Computed values

We ran PBE on trirutile Fe2TeO6 (AFM, alternating (100) planes) and found that its magnetization M is 0.00 μ_B/atom.

We ran PBE on MoWRu4Co2 in P-6m2 (-2% biaxial strain in the (0001) plane) and found that its unit-cell edge length a is 2.678 angstrom, its cell parameter along the c axis is 17.24 angstrom, its density is 12.44 g/cm3, its mean distance to the closest neighbouring atom is 2.595 angstrom, its shortest bond length from Co to its first coordination sphere is 2.567 angstrom and its maximum distance from Co to its first-shell neighbors is 2.678 angstrom.

We ran rev-vdW-DF2 on CdSnS2 in P4/nmm and found that its density of states within about 0.2 eV of the Fermi energy is 0.209 states/eV per atom.

In experiments on LaTaO4 (Cmc21), the volume is 13.61 Å³/atom (diffraction). We ran PW91 on LaTaO4 in P-4m2 and found that its average volume per atom is 12.8 Å3/atom.